First-principles data

We ran DFT (PBE) on Ga8P7Sb [Cm, No. 8] and found that its E_form is -0.35 eV/atom.
When SbTaC2 [R3m] is calculated with PBE+D3(BJ), the E_form is 0.61 eV/atom.
We ran PBE+D3(BJ) on TaZrGe2O8 [Pmm2] and found that its E_form is -2.20 eV/atom.
When mercury(II) phosphide [Pn-3m, No. 224] is calculated with PET-MAD-S 1.6 (machine-learned potential), the E_form is 0.51 eV/atom.
We ran RPBE on Sr2PbTiO6 [P4/mmm, No. 123] (remark: doubtful: it includes the strain energy of another functional's geometry) and found that its E_form is -2.15 eV/atom.
When ZrSn3Te8 [R-3m, No. 166] is calculated with DFT (PBEsol), the E_form is -0.26 eV/atom.
When ZrH4 [Cmcm, No. 63] is calculated with rev-vdW-DF2, the E_form is -0.18 eV/atom.
When AuTlS2 [P3m1, No. 156] is calculated with r2SCAN meta-GGA (remark: doubtful: it includes the strain energy of another functional's geometry), the E_form is -0.06 eV/atom.
We ran DFT (PBEsol) on cubic scandium mononitride and found that its E_form is -2.12 eV/atom. In experiments on ScN (Fm-3m), the formation enthalpy is -1.46 eV/atom.
When K2Ba3Sr3 [R3m] is calculated with DFT (PBE), the E_form is 0.10 eV/atom.
When B1 rubidium chloride is calculated with r2SCAN meta-GGA, the E_form is -2.21 eV/atom. In the lab, it shows a formation enthalpy of -435.4 kJ/mol (B1, 298.15 K).
When Cs2PbZnBr6 [I4/m, No. 87] is calculated with PBE+D3(BJ) (remark: doubtful: it includes the strain energy of another functional's geometry), the E_form is -1.47 eV/atom.
When Sr2ZnN2 [I4/mmm] is calculated with DFT (PBE) (remark: doubtful: it includes the strain energy of another functional's geometry), the E_form is -0.55 eV/atom.
We ran DFT-LDA on stishovite (silicon dioxide) (remark: doubtful: it includes the strain energy of another functional's geometry) and found that its E_form is -3.16 eV/atom. Measurements on it find a formation enthalpy of -874.4 kJ/mol (stishovite, 298 K).
We ran DFT (PBEsol) on MgCu3O4 [Amm2, No. 38] and found that its E_form is -0.97 eV/atom.
We ran PET-MAD-S 1.6+D3(BJ) (machine-learned potential) on CdHg4Se5 [R3m, No. 160] and found that its E_form is -0.35 eV/atom.
When WMoSi4 [Cmme, No. 67] is calculated with LAK (remark: doubtful: it includes the strain energy of another functional's geometry), the E_form is -0.29 eV/atom.
When KLaHfSnO6 [F-43m, No. 216] is calculated with BLYP (remark: doubtful: it includes the strain energy of another functional's geometry), the E_form is -2.64 eV/atom.
We ran r2SCAN meta-GGA on SnTa2CGe2 [I-4m2, No. 119] and found that its E_form is 0.24 eV/atom.
When Nb5MoC3N3 [P3m1, No. 156] is calculated with SevenNet-l3i5 (machine-learned potential), the E_form is -0.62 eV/atom.
We ran DFT-LDA on CdSb4Te7 [P-3m1, No. 164] and found that its E_form is -0.15 eV/atom.
When Rb4CuFeF8 [I4/mcm, No. 140] is calculated with PBE+U, the E_form is -2.69 eV/atom.
When As2Sb2SeTe5 [Pm, No. 6] is calculated with PET-MAD-S 1.6 (machine-learned potential), the E_form is -0.06 eV/atom.
We ran MACE-MPA-0 (machine-learned potential) on ScHf4AlN2 [P-6m2, No. 187] and found that its E_form is -1.02 eV/atom.
We ran DFT (PBE) on MgZnO2 [Cm, No. 8] (Cm ordered phase, 50% dissimilar pairs) and found that its E_form is -2.05 eV/atom.
We ran DFT (PBE) on ScVPSb [P63mc, No. 186] and found that its E_form is -0.81 eV/atom.
When Fe2CoGa [Fm-3m, No. 225] is calculated with MACE-MPA-0 (machine-learned potential), the E_form is -0.05 eV/atom.
We ran DFT (PBE) on PdPtGe2 [Pmc21, No. 26] and found that its E_form is -0.44 eV/atom.
We ran WC on iron orthoniobate [Cmmm, No. 65] (spin-polarized, FM) and found that its E_form is -2.05 eV/atom.
We ran DFT-LDA on BaCaZr2O6 [Fm-3m, No. 225] and found that its E_form is -3.60 eV/atom.
When LuS2 [P4/nmm, No. 129] is calculated with DFT (PBEsol), the E_form is -1.68 eV/atom.
We ran r2SCAN+D3(BJ) on AuBr [P42/ncm] (remark: doubtful: it includes the strain energy of another functional's geometry) and found that its E_form is -0.25 eV/atom. In the lab, AuBr (P42/ncm) shows a formation enthalpy of -14 kJ/mol (powder, 298.15 K, evaluated thermochemical table).